When Cd2Al2Se5 (P-3m1) is calculated with LDA, the calculated smallest direct gap is 0.257 eV. When OsB (Immm) is calculated with r²SCAN, the cell volume per atom is 10.5 Å^3/atom. We ran HSE06 on TaWPt6 (P-6m2) and found that its formation energy is -0.57 eV per atom. When La2ScSbTe6 (Cm) is calculated with r2SCAN+D3(BJ), the formation energy is -1.24 eV per atom. When BaAs2B2O7 (R32) is calculated with SevenNet-l3i5+D3(BJ) (machine-learned potential) (remark: without LO-TO splitting), the highest phonon wavenumber at q = 0 (without LO–TO splitting) is 1120 cm-1. When HgS (F-43m) is measured, the volume is 25.05 Å³/atom (diffraction). We ran PBEsol on β-HgS and found that its cell volume per atom is 25.4 Å^3/atom. When ordered Mg0.25Cd0.25Zn0.5O (I-42m) is calculated with vdW-DF3-opt2, the calculated band gap is 0.81 eV. As measured, unstrained MoP (P-6m2) has a band gap of 0 eV (a metal, no gap). When MoP (P-6m2) (sheared by +1.5% between the [0001] and [11-20] axes) is calculated with HSE06, the calculated band gap is 0.00 eV. We ran MS-PBEl on V2TiSiC4 (P3m1) and found that its cell volume per atom is 11.7 Å^3/atom. We ran PET-OMat-S (machine-learned potential) on Y2PtP (Amm2) and found that its bulk modulus B0 is 99 GPa. When La2Au3Zn (Pmm2) is calculated with PBEsol (remark: without LO-TO splitting), the highest phonon wavenumber at q = 0 (without LO–TO splitting) is 192 cm-1. We ran HSE06+D3 on S (Cmcm) (P = 4 GPa) and found that its softest optical mode frequency at q = 0 (negative if unstable) is 13.28 cm-1.